At the HSE06 level, Ti₂ZnGe₃ in Amm2 shows an atomic volume of 15.6 Å³/atom.

According to r²SCAN, Cs₃TaS₂Se₂ in Fmm2 has an atomic volume of 39.5 Å³/atom.

At the vdW-DF2 level, BaCdOPo in P6₃mc (+0.75% equibiaxial strain in (10-10)) shows an atomic volume of 32.9 Å³/atom.

At the LDA level, In2Al3As5 in I-4m2 shows an atomic volume of 24.3 Å³/atom.

According to r²SCAN, Cd₃Be₃S₂Se₄ in P3m1 has an atomic volume of 21.6 Å³/atom.

At the SevenNet-0 (machine-learned potential) level, CoSc₂ in I4/mcm shows an atomic volume of 18.7 Å³/atom. As measured, it has a volume of 19.04 Å³/atom (diffraction).

According to PET-OMAD-S (machine-learned potential), W₂IrRu in P4/mmm has an atomic volume of 14.6 Å³/atom.

According to TM, Ba₆In₂ON in Fm-3m has an atomic volume of 33.2 Å³/atom.

At the PBEsol level, W₂Si in I4/mcm shows an atomic volume of 14.3 Å³/atom.

According to PET-MAD-S 1.6 (machine-learned potential), cesium silver indium chloride double perovskite has an atomic volume of 29.1 Å³/atom. Experimentally, it has a volume of 28.68 Å³/atom (213 K, diffraction).

According to r²SCAN, Zr₂TiNb₆ in Fmmm has an atomic volume of 19.0 Å³/atom.

At the PBEsol level, ZrV₂N₃ in R32 shows an atomic volume of 9.5 Å³/atom.

According to PET-MAD-S 1.6 (machine-learned potential), YScZnAg in P4mm has an atomic volume of 21.3 Å³/atom.

At the MACE-MPA-0 (machine-learned potential) level, Au2PdCuIn2 in C2 shows an atomic volume of 18.5 Å³/atom.

At the HSE06 level, KNaIn₂I₂Br₂ in P2/m shows an atomic volume of 38.8 Å³/atom.

According to LDA, KLi₂Sb in Fm-3m has an atomic volume of 21.2 Å³/atom.

According to LDA, NbRuIrMo in Pmmm has an atomic volume of 14.7 Å³/atom.

At the r²SCAN level, MnCo₅Pt₂ in I4/mmm shows an atomic volume of 12.6 Å³/atom.

According to r²SCAN, Zr₅Zn in P4/mmm has an atomic volume of 21.8 Å³/atom.

At the r²SCAN level, Ga₄PAsSb₂ in Pmm2 shows an atomic volume of 25.0 Å³/atom.

At the r²SCAN level, La₄SnSe₃ in I4/mmm (+0.8% [100] uniaxial strain) shows an atomic volume of 30.7 Å³/atom.

At the r²SCAN level, barium gallate in C2 shows an atomic volume of 15.8 Å³/atom.

At the r2SCAN+rVV10 level, Ca₂Zn in I4/mcm shows an atomic volume of 30.6 Å³/atom.

At the PET-MAD-S 1.6 (machine-learned potential) level, Pb₃SnS₃Se in R3m shows an atomic volume of 27.0 Å³/atom.